Formula & Space group & System & Method & Remark & WF [eV] & experiment \\
\hline
YCBr & C2/m & sheet, 1 layer & optB86b-vdW & - & 4.69 & - \\
ZrTiSe4 & P2/m & sheet, 1 layer & DFT-LDA & doubtful & 5.53 & - \\
cobalt iodide & P$\bar{3}$m1, trigonal & sheet, number of layers: 4 & DFT-LDA & - & 4.76 & - \\
In$_{2}$GaPSb$_{2}$ & Imm2, orthorhombic & (010) surface plane, 6.7 Å slab & PBE+D3(BJ) & - & 4.51 & - \\
TiPtSi$_{2}$ & - & (010) film, with a thickness of about 9 Å, orientation given in the ordered crystal's own axes & GGA-PBEsol & - & 4.83 & - \\
PdAuSn$_{8}$ & - & (010) film, thickness ≈ 12 Å, indices referred to the ordered cell, In substituted for the outermost Sn & rev-vdW-DF2 & - & 4.17 & - \\
ScAuGe & P6$_{3}$mc, hexagonal & (10$\bar{1}$0) surface plane, 3.7 Å slab & r²SCAN & - & 4.53 & - \\
rock-salt hafnium nitride & - & (001) surface plane, 6.8 Å slab & revPBE & - & 2.26 & HfN (Fm-3m): work function 3.7 eV \\
lead & - & (0001) film, ≈12 Å thick, Pb → In substitution at the outermost Pb sites & PW91 & - & 4.13 & - \\
Y$_{2}$AlSi$_{2}$ & Immm, orthorhombic & (100) surface plane, 10.2 Å slab & GGA-PBEsol & - & 3.31 & - \\
Ni & - & (001) film, about 9 Å thick, with Fe for the outermost Ni & GGA-PBE & - & 4.39 & - \\
CoAg & R-3m & (11-20) surface, 6.8 Å film & revPBE & - & 3.82 & - \\
NbCo3 & P63/mmc & (0001) surface, 4.1 Å film & GGA-PBEsol & - & 4.75 & - \\
Ir$_{2}$Ni & - & (0001) film, ~13 Å thick ({111} of the parent cubic lattice) & r²SCAN & doubtful & 5.48 & - \\
MgCuSn & F$\bar{4}$3m, cubic & (110) surface plane, 6.6 Å slab & GGA-PBE & - & 4.15 & - \\
B20 cobalt monosilicide & P2$_{1}$3, cubic & (001) surface plane, 8.8 Å slab & GGA-PBEsol & - & 4.59 & CoSi (P213): work function 4.87 eV (polycrystal) \\
Au$_{3}$In$_{2}$Sb & C2/m, monoclinic & (010) surface plane, 7.9 Å slab & GGA-PBEsol & - & 4.22 & - \\
WTi$_{3}$C$_{4}$ & R$\bar{3}$m, rhombohedral & (11$\bar{2}$0) surface plane, 4.6 Å slab & GGA-PBEsol & - & 4.17 & - \\
TaNb3C4 & R-3m & (11-20) surface, 7.9 Å film & r²SCAN & - & 3.79 & - \\
Y2C electride & R-3m & (11-20) surface, 9.0 Å film & r²SCAN & - & 2.78 & Y2C (R-3m): work function 2.9 eV (polycrystal, photoelectron spectroscopy) \\
W2MoSi6 & C222 & (001) surface, 19.8 Å film & r²SCAN & - & 4.16 & - \\
V$_{2}$CrFe & P4/mmm, tetragonal & (110) surface plane, 6.0 Å slab & GGA-PBE & doubtful & 4.69 & - \\
TaW & Cmme, orthorhombic & (110) surface plane, 7.9 Å slab & r²SCAN & - & 4.03 & - \\
WPb2 & P6222 & (0001) surface, 10.2 Å film & GGA-PBE & - & 4.14 & - \\
cupric oxide & P4$_{2}$/mmc, tetragonal & (101) surface plane, 5.1 Å slab & WC & - & 5.70 & CuO (C2/c): work function 5.34 eV (photoelectric threshold of semiconductor, surface possibly not fully clean) \\
Ga$_{2}$CO & P3m1, trigonal & (11$\bar{2}$0) surface plane, 10.0 Å slab & r²SCAN & - & 5.09 & - \\
ZrSi2 & Fddd & (110) surface, 8.8 Å film & GGA-PBE & - & 3.89 & ZrSi2 (Cmcm): work function 3.95 eV \\
TaMn & Cmmm, orthorhombic & (100) surface plane, 11.1 Å slab & PW91 & doubtful & 3.06 & - \\
Sc$_{2}$Bi$_{2}$As$_{3}$I$_{3}$ & C2/m, monoclinic & sheet, thickness 1 layer & PBE+D3(BJ) & - & 5.01 & - \\
cobalt disilicide & - & (111) film, ≈9 Å thick, Si → Cu substitution at the outermost Si sites & GGA-PBE & - & 4.25 & - \\
TiGeSi & P2$_{1}$/c, monoclinic & (010) surface plane, 7.3 Å slab & GGA-PBE & - & 3.81 & - \\
TlAuP$_{2}$ & R3m, rhombohedral & (11$\bar{2}$0) surface plane, 4.0 Å slab & r²SCAN & - & 5.17 & - \\